Simulation summary

1. Ba3Ge4Ta6O26 (space group No. 189): r2SCAN V/N 14.5 Å³/atom
2. Li8Nb2O9 (space group No. 2): r2SCAN V/N 9.5 Å³/atom
3. BaAu5 (space group No. 191): r2SCAN V/N 22.3 Å³/atom [measured: volume = 21.23 Å³/atom (diffraction)]
4. K3PdHg2 (space group No. 71): r2SCAN V/N 36.8 Å³/atom
5. V20PtSi4C7 (space group Cmm2): r2SCAN V/N 11.2 Å³/atom
6. MgZn3Se4 (space group No. 121): r²SCAN+rVV10 V/N 23.3 Å³/atom
7. Sr16Nb8PO24N7 (space group No. 10): r2SCAN V/N 15.3 Å³/atom
8. CoPSe (space group Pbca): PBEsol V/N 14.2 Å³/atom
9. BiCd2O2(AsO4) (space group No. 36): r²SCAN+rVV10 V/N 13.8 Å³/atom
10. SrPd4Si2 (space group No. 136): r2SCAN V/N 17.0 Å³/atom
11. Sn2As2Te5 (space group No. 164): vdW-DF-cx V/N 28.9 Å³/atom
12. Ag16Sn7RuTe8S16 (space group No. 1): r²SCAN+rVV10 V/N 25.8 Å³/atom
13. ScNbRu2 (space group No. 225): r²SCAN+rVV10 V/N 15.8 Å³/atom
14. Al2BiSb (space group No. 122): r2SCAN V/N 30.8 Å³/atom
15. Hf3Zr2Al2Si2 (space group P21/c): r2SCAN V/N 19.0 Å³/atom
16. CuGeAsS (space group No. 29): r²SCAN+rVV10 V/N 19.8 Å³/atom
17. Hf2MoPd (space group P4/mmm): r2SCAN V/N 18.1 Å³/atom
18. Pd4AgAl (space group No. 12): r2SCAN V/N 15.1 Å³/atom
19. α″-Cd3As2: r²SCAN+rVV10 V/N 25.6 Å³/atom [measured: Cd3As2 (I41/acd): volume = 25.36 Å³/atom (100 K, diffraction)]
20. SrBe8Cd7Sn16P32 (space group P-4): r²SCANh V/N 22.7 Å³/atom
21. TaNbSe (space group No. 129): r²SCAN+D4 V/N 19.0 Å³/atom
22. Ta4Ni9Cu3 (space group No. 25): r2SCAN V/N 12.2 Å³/atom
23. La2Ni2In (space group No. 127): r2SCAN V/N 22.6 Å³/atom
24. TiSi17N24 (space group Pm): r2SCAN V/N 10.6 Å³/atom